compound, space group, system, method, volume per atom [Å³ per atom], experimental value
Cu-Cd-Sn compound Cu2CdSn, #187, (11-20) plane strained biaxially by +2.4%, PET-OMat-S (machine-learned potential), 19.1, -
orthorhombic tridymite (SiO2), #20, -, GGA-PBE, 14.8, volume 15.08 Å³/atom (diffraction)
Cu2O, Pn-3m, +1.2% biaxial strain in the (111) plane, revPBE+D3, 13.2, unstrained Cu2O (Pn-3m): volume 12.96 Å³/atom (diffraction)
CdZnSiO4, #26, at a pressure of 4 GPa, GGA-PBE, 10.1, -
Ga2AlN3 (gallium aluminum nitride), #186, (10-10) plane strained biaxially by -2%, MACE-MPA-0 (machine-learned potential), 11.0, -
Pb6HgZnSe8 (lead mercury zinc selenide), #10, (001) plane strained biaxially by +1.2%, GFN1-xTB (tight binding), 25.3, -
SiSn, R-3m, +1% biaxial strain in the (11-20) plane, GGA-PBEsol, 27.3, -
La-Au compound LaAu, #63, (001) plane strained biaxially by -0.5%, PET-OMat-S (machine-learned potential), 27.8, -